Simulation summary

Ga3AlSe3S [P3m1] (pressure: 3 GPa) was studied in rev-vdW-DF2, where its volume equals 22.3 Å³ per atom.

Within SevenNet-l3i5 (machine-learned potential), intermetallic RhCo4Ga5 [P4/mmm] (ε_[001] = +0.5%, uniaxial) is found to have a volume of 12.4 Å³ per atom.

Fe14AlSn [Cmmm] was studied in DFT-r2SCAN, where its volume equals 12.4 Å³ per atom.

intermetallic VMo2 [P2_1/m] was studied in PET-OMat-S (machine-learned potential), where its volume equals 15.0 Å³ per atom.

Within PET-OMat-S (machine-learned potential), HfIr5Al4 [P4/mmm] (+0.75% uniaxial strain along [001]) is found to have a volume of 14.5 Å³ per atom.

Within PET-OMat-S (machine-learned potential), NiZnC4N4 [P4_2/mcm] (pressure: 3 GPa) is found to have a volume of 15.9 Å³ per atom.

BaAuLiGe2 (barium gold lithium germanide) [I-4m2] was studied in SevenNet-0 (machine-learned potential), where its volume equals 22.8 Å³ per atom.

Pb4SSeTe2 [C2] was studied in DFT-PBEsol, where its volume equals 30.4 Å³ per atom.

Mn2B (manganese boride) [I4/mcm] (-1.5% biaxial strain parallel to (001)) was studied in DFT-r2SCAN, where its volume equals 8.4 Å³ per atom. As measured, unstrained Mn2B (I4/mcm) has a volume of 9.29 Å³/atom (diffraction).

Within DFT-PBEsol, Sc2AsBi [P4/mmm] is found to have a volume of 23.1 Å³ per atom.

Within SevenNet-l3i5 (machine-learned potential), intermetallic Sc2Mn3Fe [P6_3/mmc] is found to have a volume of 14.1 Å³ per atom.

ZrSeTe [P21/m] was studied in r2SCAN+D3(BJ), where its volume equals 28.7 Å³ per atom.

intermetallic LaYNi4Ga2 [P-6m2] (+1.2% biaxial strain parallel to (0001)) was studied in DFT-r2SCAN, where its volume equals 17.5 Å³ per atom.

Within r2SCAN+rVV10, intermetallic Mo5Rh3Ni2 [Cm] (pressure: 10 GPa) is found to have a volume of 13.4 Å³ per atom.

LiC2N3 [Cmcm] was studied in r2SCAN+D3(BJ), where its volume equals 10.9 Å³ per atom.

Within DFT-PBEsol, K2TaNbO6 (potassium tantalum niobium oxide) [Cm] is found to have a volume of 12.7 Å³ per atom.

intermetallic Nb5VCoAg [Pmm2] was studied in DFT-r2SCAN, where its volume equals 16.4 Å³ per atom.

MnFeGe (manganese iron germanide) [Pmmn] (+1.6% biaxial strain parallel to (001)) was studied in MACE-MPA-0 (machine-learned potential), where its volume equals 13.6 Å³ per atom.

La4ZnCdAs8 (lanthanum zinc cadmium arsenide) [I-42m] (ε_[100] = +0.5%, uniaxial) was studied in DFT-r2SCAN, where its volume equals 24.7 Å³ per atom.

CuCPS [R3m] (ordered, space group R3m, 55% unlike pairs) was studied in DFT-PBEsol, where its volume equals 19.6 Å³ per atom.

LaAuO2 (lanthanum gold oxide) [Pnnm] (+0.5% biaxial strain parallel to (010)) was studied in DFT-HSE06, where its volume equals 17.2 Å³ per atom.

In5Ga3N8 (indium gallium nitride) [C2/m] was studied in SevenNet-l3i5 (machine-learned potential), where its volume equals 11.9 Å³ per atom.

PdPt5B2 [Immm] was studied in DFT-PBEsol, where its volume equals 13.3 Å³ per atom.

intermetallic Mg5Ir6Al [Immm] was studied in DFT-PBEsol, where its volume equals 14.4 Å³ per atom.